When Sc3InN4 [No. 123] is calculated with r2SCAN, the atomic volume is 12 Å3/atom.

We ran LDA on NbTaAl6 [No. 123] (pressurized to 16 GPa) and found that its near-Fermi-level density of states (DOS, window half-width ≈ 0.2 eV) is 0.136 states/eV per atom.

We ran MACE-MPA-0 (machine-learned potential) on Ge3Sn3N8 [No. 6] (remark: without LO-TO splitting) and found that its highest phonon wavenumber at q = 0 (without LO–TO splitting) is 783 cm⁻¹.

When Sr3AlNbO7 [No. 107] (biaxially strained by +0.5% in the (001) plane) is calculated with PBEsol, the strain energy per atom is 0.511 meV atom⁻¹ and the ⟨σ_∥⟩ (tension positive) is 1.378 GPa.

We ran LDA on In2ScAl2N5 [No. 160] and found that its formation enthalpy is -1.1 eV per atom.

When MnTlOF3 [No. 4] is calculated with PBE+U, the atomic volume is 15 Å3/atom.

When BaCaZr2O6 [No. 123] (starting from P4/mmm structure 1) is calculated with SevenNet-0 (machine-learned potential), the formation enthalpy is -3.2 eV per atom.

We ran rSCAN on Pd4InBi [P-6m2] (at 8 GPa) and found that its atomic volume is 17 Å3/atom.

When Ba2ZrTiO6 [No. 123] (+1.6% axial strain in the [001] direction) is calculated with PBE, the a-axis lattice constant is 5.801 Å, the cell length c is 4.221 Å, the density is 5.959 g/cm³, the average nearest-neighbour interatomic distance is 2.207 Å, the min. Ba–1NN distance is 2.901 Å and the distance from barium to the furthest atom in its first coordination sphere is 2.944 Å.

We ran PET-OMat-S (machine-learned potential) on BaSrW2O8 [No. 82] and found that its bulk modulus B_0 is 57 GPa.

Experiment gives Si2N2O (Cmc21) a volume of 11.76 Å³/atom (diffraction). When Si2N2O [Cmc21] is calculated with PBE+D3(BJ), the atomic volume is 12 Å3/atom.

When In3Ag5 [Pm] is calculated with SevenNet-0 (machine-learned potential), the polycrystalline shear modulus in the Voigt-Reuss-Hill approximation is 8.91 GPa and the VRH Young's modulus is 25.56 GPa.

We ran LDA on MgSiF6 [No. 123] and found that its hole conductivity effective mass (directional harmonic mean) is 2.370 m0.

We ran PBEsol on L12 Pt3In [Pm-3m] and found that its near-Fermi-level density of states (DOS, window half-width ≈ 0.2 eV) is 0.741 states/eV per atom and its average band velocity magnitude at E_F is 3.976 10⁵ m/s.

When Hf2VNiSi4 [No. 6] is calculated with PET-OMat-S (machine-learned potential) (remark: without LO-TO splitting), the highest phonon wavenumber at q = 0 (without LO–TO splitting) is 459 cm⁻¹.

When unstrained Zn3P2 (P42/nmc) is measured, the volume is 18.59 Å³/atom (diffraction). We ran SevenNet-l3i5 (machine-learned potential) on α-Zn3P2 [No. 137] (+0.8% axial strain in the [100] direction) and found that its atomic volume is 19 Å3/atom.